Calculated properties

Within r2SCAN meta-GGA, Cu3PS4 [P-43m] is found to have a length of lattice vector a of 5.159 Å, a density of 4.231 g/cm3 and a mean nearest-neighbour (NN) spacing of 2.171 Å.

Within HISS, HfS<sub>2</sub>SnTe<sub>2</sub> [P3m1, trigonal] is found to have a computed band-gap energy of 0.00 eV.

Nb4N5 [I4/m] (-0.8% biaxial strain in the (001) plane) was studied in TASK, where its computed band-gap energy equals 0.00 eV.

Within DFT (PBEsol), L1₂-ordered AgPt<sub>3</sub> (-1.6% uniaxial strain parallel to [001]) (remark: doubtful) is found to have a N(E) within ~0.2 eV of E<sub>F</sub> of 0.907 states/eV per atom.

Within r2SCAN meta-GGA, Mg<sub>2</sub>Nb<sub>2</sub>O<sub>7</sub> [C2/m, monoclinic] is found to have a direction-averaged hole mass m<sub>h</sub> (harmonic mean) of 1.514 m_e.

Cd<sub>2</sub>CsKOSe<sub>2</sub> [Cm, monoclinic] was studied in MACE-MPA-0 (machine-learned potential), where its arithmetic mean of the Voigt and Reuss shear moduli equals 9.79 GPa, its polycrystalline Young's modulus (Hill) equals 24.44 GPa, its highest zone-center phonon frequency of the computed cell equals 506.0 cm-1, its alloy formation enthalpy from the C2/m parent compounds Cs<sub>2</sub>Cd<sub>2</sub>OSe<sub>2</sub> and K<sub>2</sub>Cd<sub>2</sub>OSe<sub>2</sub> equals 4.871 meV/atom, its ν<sub>VRH</sub> equals 0.247 and its longitudinal sound speed in the polycrystalline material equals 2.513 km/s.

NaAlSbH [R3m] was studied in DFT (PBEsol), where its enthalpy of formation equals -0.21 eV atom⁻¹.

Within DFT (PBEsol), Ag2AuTlTiTe4 [P-42m] is found to have a lowest optical phonon frequency at Γ (imaginary shown as negative) of 31.37 cm-1.

Within r2SCAN meta-GGA, ordered Mg<sub>0.25</sub>Zn<sub>0.75</sub>Se<sub>0.25</sub>Te<sub>0.75</sub> [Pmm2, orthorhombic] (remark: without LO-TO splitting) is found to have a highest Γ-point phonon frequency of 278 cm-1.

Within non-SCC DFTB (tight binding), SiO2 [P21] is found to have a mean atomic volume of 13.9 Å^3/atom. Experimentally, SiO2 (P3221) has a volume of 12.55 Å³/atom (diffraction).

Ca2SSe [R-3m] (+1.5% biaxial strain in the (0001) plane, other dimensions held) was studied in OFR2, where its computed band-gap energy equals 2.36 eV.

Within rVV10, HfPtSe<sub>6</sub>Sn [Cm, monoclinic] is found to have a lowest optical phonon frequency at Γ (imaginary shown as negative) of 35.76 cm-1.

Within r2SCAN meta-GGA, SnV<sub>5</sub> [Cmmm, orthorhombic] (remark: without LO-TO splitting) is found to have a highest Γ-point phonon frequency of 336 cm-1.

Al<sub>2</sub>O<sub>3</sub> [Cmc2<sub>1</sub>, orthorhombic] (+2% (001) biaxial strain) was studied in DD-r2SCANH, where its computed band-gap energy equals 8.26 eV. When unstrained Al2O3 (phase not stated) is measured, the band gap is 8.7 eV.

Within DFT-LDA, Ge<sub>2</sub>SSnTe<sub>3</sub> [Cm, monoclinic] (remark: doubtful: it includes the strain energy of another functional's geometry) is found to have an alloy formation enthalpy from the C2/m parent compounds Ge<sub>2</sub>SnTe<sub>4</sub> and Ge<sub>2</sub>SnS<sub>4</sub> of 11.52 meV/atom.

Ba<sub>2</sub>O<sub>6</sub>RuSc [Fm-3m, cubic] was studied in HSEsol (remark: not the ground state; without LO-TO splitting), where its highest Γ-point phonon frequency equals 804 cm-1.

Within HSE06 hybrid DFT, Bi<sub>3</sub>Nb<sub>4</sub>Rh<sub>4</sub>Sb [P-43m, cubic] is found to have a computed band-gap energy of 0.00 eV.

Within HSE06 hybrid DFT, AuCuAl2Se4 [I-4] is found to have an enthalpy of formation of -0.71 eV atom⁻¹.

MnS [I-4m2, tetragonal] was studied in HSE06 hybrid DFT, where its computed band-gap energy equals 3.55 eV.

Al<sub>2</sub>CuW [I4/mmm, tetragonal] was studied in r2SCAN+SOC, where its N(E) within ~0.2 eV of E<sub>F</sub> equals 0.946 states/eV per atom and its ⟨v<sub>F</sub>⟩ equals 2.108 10⁵ m/s.

PbTi<sub>2</sub> [P6<sub>3</sub>/mmc, hexagonal] was studied in r2SCAN meta-GGA, where its lowest optical phonon frequency at Γ (imaginary shown as negative) equals 49.33 cm-1.

Within DFT-LDA, AgCdCu [I4mm, tetragonal] is found to have a mean atomic volume of 15.3 Å^3/atom.

CaGe<sub>2</sub>NiSi [I4mm, tetragonal] was studied in MS2 (remark: doubtful: it includes the strain energy of another functional's geometry), where its enthalpy of formation equals -0.40 eV atom⁻¹.

Within r2SCAN+rVV10, CCo<sub>2</sub>FeGa [P4/mmm, tetragonal] is found to have a net spin moment of 0.79 μ_B/atom.

BaMnOS [P2<sub>1</sub>/m, monoclinic] (+1% (010) biaxial strain) was studied in r2SCAN+rVV10, where its mean atomic volume equals 20.1 Å^3/atom.

Within r2SCAN meta-GGA, Rb2KTeH [P4/mmm] (+2% uniaxial strain along [100]) is found to have a mean atomic volume of 34.3 Å^3/atom.

CoO<sub>2</sub>Pb<sub>2</sub>Se<sub>2</sub>Zn [P3m1, trigonal] was studied in HISS (remark: not the ground state; without LO-TO splitting), where its highest Γ-point phonon frequency equals 593 cm-1.

PPdY [P6<sub>3</sub>/mmc, hexagonal] ((0001) in-plane biaxial strain of +3%, no out-of-plane cell relaxation) was studied in HSE06 hybrid DFT, where its energy difference ΔE with respect to the unstrained lattice equals 34.99 meV/atom and its mean in-plane stress σ<sub>∥</sub> (positive = tensile) equals 9.259 GPa.

Within r2SCAN meta-GGA, Ag<sub>2</sub>Br<sub>4</sub>Co [I-42m, tetragonal] (remark: doubtful) is found to have a conduction-band effective mass of 5.93 m_e.

GaLiSSe [I2<sub>1</sub>2<sub>1</sub>2<sub>1</sub>, orthorhombic] was studied in DFT (PBEsol), where its static ε<sub>r</sub> equals 8.3.

Within MACE-MPA-0 (machine-learned potential), ordered Mg<sub>0.75</sub>Cd<sub>0.125</sub>Zn<sub>0.125</sub>S [P4/mmm, tetragonal] is found to have a bulk modulus of 72 GPa.

LaNiPtZn [R3m, rhombohedral] was studied in HSE06 hybrid DFT, where its enthalpy of formation equals -0.72 eV atom⁻¹.